First-principles data

With PBE+D4, we obtain for a (11-20)-oriented CuPt-ordered InGaSb2 surface in R3m (thickness t = 4.5 Å) a conduction band minimum below the vacuum level of 3.70 eV. Calculations on a (1 1 0)-oriented monoclinic VWSi4 surface in C2/m (thickness t = 5.9 Å) with DFT (LDA) yield a work function Φ of 5.08 eV. Calculations on a P-on-Ge substitution (PGe) (site 1 of 2) in monoclinic Ge3Si7 in C2 (1 of 9 replaced) with PET-MAD-S 1.6 (machine-learned potential) yield a substitution energy E_sub of 0.05 eV. Calculations on a neutral Ga vacancy defect (VGa) (next to 4 P) in tetragonal Ga5P2As3 in I-4m2 (30-atom supercell, elemental reference states) with DFT (PBE) yield a formation energy of 4.12 eV. Calculations on a freestanding sheet of rhombohedral Bi2Te3 in R-3m (thickness 1 layer) with hybrid DFT (HSE06) yield a calculated minimum direct energy gap of 1.875 eV. When bulk Bi2Te3 (R-3m) is measured, the smallest direct gap is 0.18 eV. With DFT (PBEsol), we obtain for the (11-20) surface of MgCdSe2 in P3m1 (4.3 Å film) a valence band maximum below the vacuum level of 6.28 eV. With MACE-MPA-0 (machine-learned potential), we obtain for tetragonal MgAs2O6 in P42/mnm a volume per atom of 9.9 Å^3/atom. With SevenNet-0 (machine-learned potential), we obtain for tetragonal CaSc2CO2 in I4/mmm an elastic stiffness c44 of 42.88 GPa. With DFT (PBEsol), we obtain for the (001) surface of Zr2Ti3N5 in C2/m (14.6 Å film) a work function Φ of 2.27 eV. Calculations on a (1 0 0)-oriented tetragonal AlB2N3 surface in I-4m2 (thickness t = 8.1 Å) with PBEsol+D3 yield a valence band maximum below the vacuum level of 5.42 eV. With DFT (PBE), we obtain for 6H-ZnS in P63mc a volume per atom of 20.2 Å^3/atom. Experimentally, ZnS (16-layer polytype, P63mc) has a volume of 19.78 Å³/atom (diffraction). Calculations on trigonal ScIn4GaN6 in P3m1 with DFT (LDA) yield a unit cell dimension a of 3.453 Å and a c of 16.53 Å.